Simulation summary

(010)-oriented monoclinic Ca$_{3}$Pd$_{2}$Sn$_{3}$ surface (C2/m, monoclinic), 4.6 Å thick by BEEF-vdW (remark: doubtful) -> density of states within about 0.2 eV of the Fermi level 0.448 states/eV per atom
trigonal In$_{4}$Ga$_{4}$P$_{3}$As$_{5}$ (P3m1, trigonal) by HSE03 -> computed widest gap near the Fermi level 0.420 eV, computed gap between filled and empty levels 0.420 eV
monoclinic Al$_{2}$O$_{3}$ (C2/c, monoclinic) by MACE-MPA-0 (machine-learned potential) -> volume 12.0 Å³/atom; vs lab value: Al2O3 (R-3c): volume = 8.50 Å³/atom (diffraction)
tetragonal Sr$_{2}$Mg$_{4}$SnGe$_{3}$ (P$\bar{4}$m2, tetragonal), $\mathrm{V_{Mg}}$ (q = 0) (site 2 of 3), supercell of 30 atoms by optB86b-vdW -> density of states within about 0.4 eV of the Fermi level 0.358 states/eV per atom